Calculated properties

PtPdCo3 (Imm2) was studied in HSE06, where its net magnetic moment μ equals 1.3 μ_B/atom. Within HSE06, LaYCd6 (P4/nmm) (2 + 2 superlattice) (remark: doubtful: the k-mesh, or the interpolation on it, may be too coarse) is found to have a DOS within ~0.4 eV of EF of 0.311 states/eV per atom. γ-TiAl (P4/mmm) was studied in HSE06, where its calculated band gap Eg equals 0.0 eV. Measurements on TiAl (phase not stated) find a band gap of 0 eV (metallic, no gap). Ti2Au (I4/mmm) was studied in HSE06, where its cell volume per atom equals 17 Å3/atom. Within r2SCAN+D4, an atomically thin sheet of In2O (2L, parallel, top-layer In over bottom-layer O) is found to have an E_vac − EF of 4.3 eV. Within AM05, MoB (I41/amd) is found to have a DOS within ~0.4 eV of EF of 0.358 states/eV per atom. Within HSE06, Ti3Ag (Pm-3n) (remark: doubtful: it includes the strain energy of another functional's geometry) is found to have an enthalpy of formation of 0.1 eV atom⁻¹. Pt3Cu2 (R-3m) was studied in GGA-PBEsol, where its cell volume per atom equals 14 Å3/atom. Within GGA-PBEsol, Zn3Ir3Co2 (Pmmn) (2/2 superlattice) (remark: doubtful) is found to have an average distance between Zn and its 12 nearest neighbours of 2.637 Å. Au3InSb2 (I4/mmm) was studied in r²SCAN, where its unit-cell edge length a equals 3.974 Å, its unit cell dimension c equals 17.62 Å, its mass per unit volume equals 11.33 g/cm³, its nearest-neighbor distance averaged over all atoms equals 2.780 Å and its average distance between Sb and its 6 nearest neighbours equals 2.847 Å. Sr2MgH6 (P-3m1) was studied in DD-RSH-CAM, where its calculated band gap Eg equals 4.3 eV. AlSb (P42/mnm) was studied in r²SCAN, where its cell volume per atom equals 31 Å3/atom. When AlSb (F-43m) is measured, the volume is 28.86 Å³/atom (diffraction).